Calculated properties

InAgBr2 (P-3m1), +4.5% biaxial strain in the (0001) plane by B3LYP => computed band gap 2.60 eV
AlNb4C3 (P63/mmc), at 8 GPa by GGA-PBE => computed band gap 0.00 eV; vs measured: AlNb4C3 (Ti4AlN3 type, P63/mmc) at ambient pressure: band gap 0 eV (metallic, no gap)
ordered In0.5Ga0.5Se (P-6m2) by HSE => computed band gap 1.29 eV
TaTiRu3Co3 (P4mm) by DFT-LDA => computed band gap 0.00 eV
ilmenite-type MgSiO3 by r²SCAN => computed band gap 6.82 eV; vs measured: MgSiO3 (enstatite, Pbca): band gap 8.8 eV (300 K, normal-incidence specular reflectance)
fluorite-type LuH2, -3% biaxial strain in the (001) plane by PBEsol+D3(BJ) => computed band gap 0.00 eV; vs measured: unstrained LuH2 (Fm-3m): band gap 0 eV (a metal, no gap)
vacancy-ordered double perovskite PtK2Br6 by HSE06@PBE => computed band gap 2.16 eV
Al2Ge4O11 (P-1), -1% uniaxial strain along [010] by HSE06@PBE => computed band gap 4.20 eV
cassiterite (SnO2), +3.6% shear strain between [100] and [001] by HSE06@PBE => computed band gap 2.71 eV; vs measured: unstrained SnO2 (P42/mnm): band gap 3.6 eV (300 K, optical)
α-GeTe (R3m), -0.8% biaxial strain in the (0001) plane by HSE => computed band gap 0.54 eV; vs measured: unstrained GeTe (R3m): optical gap 0.8 eV (crystalline, approximate absorption edge, probably Burstein-shifted above the true gap)
BiSbO4 (Cmmm) by PBE+D3(BJ) => computed band gap 0.82 eV
AlB3N4 (Imm2) by PBE0 => computed band gap 5.01 eV
VTaO5 (Pm) by GW (G0W0@PBE) => computed band gap 1.86 eV
NaSbO2 (P4mm) by HSE06@PBE (remark: doubtful: the k-points may have missed a band edge, or a crossing of bands) => computed band gap 1.72 eV
AuAg2In (P3m1) by GGA-PBEsol => computed band gap 0.00 eV
SnTiSi2O8 (P3), P3 order with 100% unlike pairs by r²SCAN => computed band gap 3.61 eV